[HSEsol] alpha-tin monoselenide, two-dimensional crystal, 3 layers: electron affinity χ = 3.59 eV; vs experiment: SnSe (orthorhombic (GeS-type, Pnma)): electron affinity 4.03 eV ((100) face, photoemission plus optical absorption)
[DFT (PBEsol)] Pd4GeSi3 [Pm]: atomic volume = 14.9 A^3/atom
[PW91] Mo3Al [Immm], (010) surface, 8.8 Å film: calculated electronic band gap = 0.00 eV; vs experiment: bulk Mo3Al (Pm-3n): band gap 0 eV (a metal, no gap)
[DFT (r2SCAN)] hafnium oxide (Hf6O) [P-31c], neutral interstitial O, 42-atom cell: maximum displacement of a host atom from its unrelaxed position = 0.015 Å
[DFT (PBEsol)] rhombohedral perovskite potassium niobate (remark: doubtful: it includes the strain energy of another functional's geometry): formation energy per atom = -2.52 eV per atom; vs experiment: KNbO3 (orthorhombic perovskite, Amm2): formation enthalpy -1336 kJ/mol (powder, 298 K, oxide melt solution calorimetry with thermochemical cycle)
[DFT (PBEsol)] ZnAl2Se2Te2 [C2], Si on the Al site (site 1 of 2), 10% Si (remark: doubtful: the moment doesn't fit the electron count, so bands are partly filled on this k-mesh): calculated widest band gap in the vicinity of the Fermi level = 0.829 eV, calculated occupied-unoccupied gap = 0.000 eV
[PBE+D3] intermetallic GaAlBi2 [P1], P on the Bi site (site 6 of 6), 1 in 12 (remark: doubtful: it includes the strain energy of another functional's geometry): substitutional energy = -0.70 eV
[DFT-LDA] Ge4S2SeTe [Pm], Bi on the Te site, 1 in 4: calculated widest band gap in the vicinity of the Fermi level = 0.258 eV, calculated occupied-unoccupied gap = 0.000 eV
[PBE0@PBE] AsSbBr3I3, two-dimensional crystal (remark: doubtful): ionisation energy = 7.69 eV
[hybrid DFT (HSE06)] hafnium disulfide, Cl on the S site in a sheet, 1 in 24 (remark: doubtful): electron affinity χ = 4.88 eV
[MACE-MPA-0 (machine-learned potential)] gallium aluminum arsenide (Ga2AlAs3) [P3m1], Si on the Ga site (site 1 of 2), 1 in 8: substitutional energy = 0.81 eV
[revPBE] Cd6S3TeSe2 [P31m]: calculated electronic band gap = 0.61 eV
[rSCAN] zirconium titanium nitride (Zr2Ti3N5) [I4/mmm]: electronic density of states near the Fermi level (within about 0.4 eV) = 0.395 states/eV per atom
[PBE+D3(BJ)] Bi4S3Te3 [C2/m], two-dimensional crystal, 1 layer: cleaving energy = 0.38 J m-2
[PBE+D3(BJ)] As2S3 [P21/c], sheet, 2 layers: nearest-neighbor distance averaged over all atoms = 2.288 Å, thickness between the outermost atoms = 7.572 Å, mean interlayer spacing ⟨d⟩ = 4.733 Å
[DFT (PBE)] intermetallic WMoAl10 [P312]: formation energy per atom = -0.20 eV per atom